r2SCAN meta-GGA run on K2NaSrCaY3Mn4O16 (P-1) finished: formation energy from the elements = -2.7 eV atom⁻¹
vdW-DF-cx run on Pd8Au7In3 (Cmmm) finished: formation energy from the elements = -0.3 eV atom⁻¹
r2SCAN meta-GGA run on La₆Nd₄Ir₂₃ (C2/m) finished: formation energy from the elements = -0.7 eV atom⁻¹
r2SCAN+rVV10 run on Pt3SnBi2 (P63/mmc) finished: formation energy from the elements = -0.4 eV atom⁻¹
r2SCAN+rVV10 run on ZnAlPSe (Pmn2₁) finished: formation energy from the elements = -0.8 eV atom⁻¹
r2SCAN meta-GGA run on Ba2Gd2Co6B6Br (P4/nmm) finished: formation energy from the elements = -0.5 eV atom⁻¹
r2SCAN+rVV10 run on Bi₃Ga₅O₁₂ (C2/c) finished: formation energy from the elements = -1.7 eV atom⁻¹
r2SCAN meta-GGA run on NiTi₂S₄ (C2/m) finished: formation energy from the elements = -1.3 eV atom⁻¹
r2SCAN+rVV10 run on Ag₁₆In₁₅CmSe₁₆S₁₆ (P2) finished: formation energy from the elements = -0.6 eV atom⁻¹
r2SCAN meta-GGA run on Rb₂Hf₄Zr₂C₃O₆ (P2₁/c) finished: formation energy from the elements = -2.3 eV atom⁻¹
r2SCAN meta-GGA run on Mo5Os4Ir15 (P-6m2) finished: formation energy from the elements = -0.3 eV atom⁻¹
r2SCAN+rVV10 run on In₂GaAlTe₄ (I4̄2m) finished: formation energy from the elements = -0.4 eV atom⁻¹
r2SCAN+rVV10 run on TiSb2 (Pnma) finished: formation energy from the elements = -0.4 eV atom⁻¹
HSE06 hybrid DFT run on MgNiIr₅CdB₂ (P2/m) finished: formation energy from the elements = -0.3 eV atom⁻¹
r2SCAN meta-GGA run on NaCr₂O₄ (Fd3̄m) finished: formation energy from the elements = -2.2 eV atom⁻¹
r2SCAN meta-GGA run on TaWSi (P6̄2m) finished: formation energy from the elements = -0.4 eV atom⁻¹
r2SCAN+rVV10 run on Ca₄Ge₂S₃ (P6₃/mmc) finished: formation energy from the elements = -1.8 eV atom⁻¹
r2SCAN+rVV10 run on Mg3In7Te8 (R-3m) finished: formation energy from the elements = -0.5 eV atom⁻¹
HSE06 hybrid DFT run on Ti₂GeO₆ (Pnnm) finished: formation energy from the elements = -2.7 eV atom⁻¹
r2SCANh run on Cd7InP16 (P1) finished: formation energy from the elements = -0.2 eV atom⁻¹
r2SCAN meta-GGA run on GdY16ScGa6O36 (Cm) finished: formation energy from the elements = -3.4 eV atom⁻¹
HSE06 hybrid DFT run on La₂MgHfO₆ (P2₁/c) finished: formation energy from the elements = -3.5 eV atom⁻¹
r2SCAN meta-GGA run on NaRh₆In₅ (C2/m) finished: formation energy from the elements = -0.4 eV atom⁻¹
r2SCAN meta-GGA run on half-Heusler HfIrAs finished: formation energy from the elements = -1.0 eV atom⁻¹
r2SCAN meta-GGA run on cubic indium arsenide (F4̄3m) finished: formation energy from the elements = -0.4 eV atom⁻¹; vs experiment: formation enthalpy = -57.7 kJ/mol (ZnS type, 298 K)
r2SCAN+rVV10 run on Li₄ThBi₂Te (R3̄m) finished: formation energy from the elements = -0.9 eV atom⁻¹
r2SCAN meta-GGA run on LaCuPd2S4 (P42/mmc) finished: formation energy from the elements = -1.0 eV atom⁻¹
r2SCAN meta-GGA run on Ba₃PtZrS₆ (Cc) finished: formation energy from the elements = -1.9 eV atom⁻¹
r2SCAN+U run on CrVO₃ (R3̄) finished: formation energy from the elements = -2.4 eV atom⁻¹
r2SCAN+U run on InVI3 (Cmcm) finished: formation energy from the elements = -0.6 eV atom⁻¹
r2SCAN meta-GGA run on ZrSn₃O₈ (P4̄2₁m) finished: formation energy from the elements = -2.3 eV atom⁻¹
r2SCAN meta-GGA run on spinel CdAl2O4 (Fd-3m) finished: formation energy from the elements = -2.7 eV atom⁻¹; vs experiment: formation enthalpy = -1917 kJ/mol, or -2.838 eV/atom (298 K, Kubaschewski's thermochemical tables)